Simulation summary

1. Sn5C3 [R3m]: rev-vdW-DF2 theoretical band gap 0.00 eV
2. ordered CsK1.5Na0.5H2F [C2]: HSE06 theoretical band gap 4.21 eV
3. ordered Ga0.5Al0.5BN2 [R3m]: mBEEF theoretical band gap 3.41 eV
4. In3SbTe2 [I4/mmm]: LDA theoretical band gap 0.00 eV
5. Tl3NbO4 [Imm2], at 2 GPa: optB88-vdW theoretical band gap 2.34 eV
6. In4N3Sb [R3m]: SCAN theoretical band gap 0.00 eV
7. hexagonal diamond Si, uniaxial strain ∥ [0001]: +1%, transverse dimensions constant: HSE06 theoretical band gap 1.05 eV [experiment: unstrained Si (4-layer polytype, P63/mmc): band gap 1.2 eV (optical transmission)]
8. Au2C [P63/mmc]: r²SCAN theoretical band gap 0.00 eV
9. HgO [P3_221], (11-20)-plane biaxial strain: +4.5%, cell clamped out of plane: HSE06+D3(BJ) theoretical band gap 2.93 eV [experiment: unstrained HgO (Pnma): band gap 2.2 eV (at an unstated temperature)]
10. L10 AlMn: PBEsol theoretical band gap 0.00 eV
11. ordered In0.25Ga0.25Al0.5P [Cm]: PBE0 theoretical band gap 2.90 eV
12. SnPdY [P-62m], in the LaPdSn lattice: HSE06 theoretical band gap 0.00 eV
13. AgCu2Y3 [P4/mmm], in the Y3Au2Ag lattice: WC theoretical band gap 0.00 eV
14. ordered BBr0.5I2.5 [Pm], at 4 GPa: B1WC theoretical band gap 3.11 eV
15. Mg2BaPAs [P3m1]: M08-HX theoretical band gap 3.55 eV
16. SnSiC [P-3m1]: HSE12s (remark: doubtful) theoretical band gap 0.26 eV
17. Cu3Ni2Sr [P6/mmm]: HSE06 theoretical band gap 0.00 eV
18. TiWSi3C5 [P3m1], uniaxial strain ∥ [11-20]: -1.6%: HSE06 theoretical band gap 0.00 eV
19. W4Ta [P-1]: OFR2 theoretical band gap 0.00 eV
20. Zn3Ba2 [R-3m], in the Ba2Au3 lattice: HSE06 theoretical band gap 0.00 eV
21. MgAlGaSnAs4 [I-4], at 2 GPa: N12 theoretical band gap 0.97 eV
22. ordered Mg0.8Zn0.2O [R-3m], at 12 GPa: HSE06 theoretical band gap 5.81 eV
23. CaCAs2 [R-3m]: PBE0@PBE theoretical band gap 1.74 eV
24. TaTe2 [P6_3/mmc], in the VTe2 lattice: rVV10 theoretical band gap 0.00 eV [experiment: unstrained TaTe2 (C2/m): band gap 0 eV (metallic, no gap)]